Computed values

crystal	space group	case	functional	remark	result	lab value
rhombohedral ordered PtS0.5Se0.5Te	No. 160	-	BEEF-vdW	-	mean density of states in a window of roughly ±0.2 eV centred on EF 0.466 states/eV per atom	-
tetragonal CsMnSb	No. 129	-	DFT-HSE06	-	computed direct band gap 1.433 eV; highest spin moment of any atom 4.309 Bohr magnetons	ordered moment = 4.31 μB (for Mn, at 10 K, by neutron diffraction)
Mg2ScNi9	R-3m	-	MACE-MPA-0 (machine-learned potential)	-	heat of formation -0.2 eV atom⁻¹	-
orthorhombic SrYAgSe3	No. 63	(100) in-plane biaxial strain of +1.5%	MACE-MPA-0 (machine-learned potential)	-	mean atomic volume 27 Å³/atom	-
V2WSiGe5	P1	-1.2% uniaxial strain along [010]	DFT-HSE06	-	mean density of states in a window of roughly ±0.2 eV centred on EF 0.259 states/eV per atom; strain-induced change in total energy 2.073 meV atom⁻¹; axial stress under uniaxial loading (tensile positive) -3.811 GPa	-
tetragonal ordered SrHf0.5Ti0.5O3	No. 87	-	DFT-r2SCAN	-	mean atomic volume 13 Å³/atom	-
tetragonal EuSn2Si2	No. 105	-	PBE+U	-	mean atomic volume 28 Å³/atom	-
Zr6GaSi	P-6m2	on the lattice of Ti6GaSi	DFT-PBEsol	-	optical reflectivity at a wavelength of 589 nm 61.65 %; real part of the complex refractive index at 589 nm 3.176; absorption index k at 589 nm 3.960; real part of the complex refractive index at 193 nm 1.465; absorption index k at 193 nm 2.417	-
trigonal IrNi3Cu6Al2	No. 156	-	r²SCAN+rVV10	-	mean atomic volume 12 Å³/atom	-
orthorhombic BaGa2B2O7	No. 63	(001) in-plane biaxial strain of -1.5%	DFT-r2SCAN	-	computed direct band gap 4.843 eV	-
cubic PuAs	No. 225	-	MS1	-	mean density of states in a window of roughly ±0.2 eV centred on EF 3.719 states/eV per atom; mean carrier speed at the Fermi energy 0.646 10⁵ m/s; spin polarization ratio near the Fermi energy 99.37 %; highest spin moment of any atom 5.006 Bohr magnetons	ordered moment = 0.58 μB (for Pu)
ZrV2Se4Te2	P3m1	spins ferromagnetic	rev-vdW-DF2	-	magnetic moment 0.2 μ_B/atom	-
tetragonal VFeGa	No. 107	-	PET-OMat-S (machine-learned potential)	-	elastic stiffness c44 98.90 GPa; Poisson's ratio from the Hill-averaged bulk and shear moduli 0.310; polycrystalline longitudinal sound velocity 5.632 km s⁻¹; aggregate shear-wave velocity VS 2.957 km s⁻¹; Debye temperature from elastic constants 421.1 K	-
CrOF2	P4/mmm	-	DFT (LDA)	not the ground state	magnetic moment 0.5 μ_B/atom	-
tetragonal ordered Ga2BiSe0.5S0.5	No. 119	-	DFT-PBEsol	-	heat of formation -0.2 eV atom⁻¹	-
cubic Li2CaGe	No. 225	-	DFT-PBEsol	-	computed bandgap energy 0.0 eV	-
double perovskite Ba2ZnMoO6	-	-	DFT-HSE06	-	computed bandgap energy 3.7 eV	-
cubic YCoZn4	No. 216	-	optPBE-vdW	-	mean atomic volume 16 Å³/atom	-
orthorhombic PbHg3S2Se2	No. 42	-	M08-HX	-	computed bandgap energy 3.4 eV	-
Ba3Cd2P4	C2/m	-	DFT-PBEsol	-	mean atomic volume 25 Å³/atom	-
tetragonal NbP	No. 109	-	r²SCAN+rVV10	-	mean atomic volume 16 Å³/atom	-
tetragonal Ir2PdSi2	No. 127	-	PET-OMat-S (machine-learned potential)	-	elastic stiffness c44 49.82 GPa; Poisson's ratio from the Hill-averaged bulk and shear moduli 0.358; polycrystalline longitudinal sound velocity 5.094 km s⁻¹; aggregate shear-wave velocity VS 2.393 km s⁻¹; Debye temperature from elastic constants 333.0 K	-
monoclinic MoCuCo	No. 11	-	DFT-PBEsol	-	ρ_calc 9.957 g/cm^3; average nearest-neighbor distance 2.448 Å; cell parameter a 4.405 Å; unit-cell parameter b 4.197 Å; length of lattice vector c 4.443 Å; angle β between the conventional lattice vectors a and c 117.5 degrees	-
Ti6Ga2Se	Fm-3m	-	DFT-r2SCAN	doubtful: the gap is so narrow that the bands may be inverted	electron effective mass m* 1.01 m0	-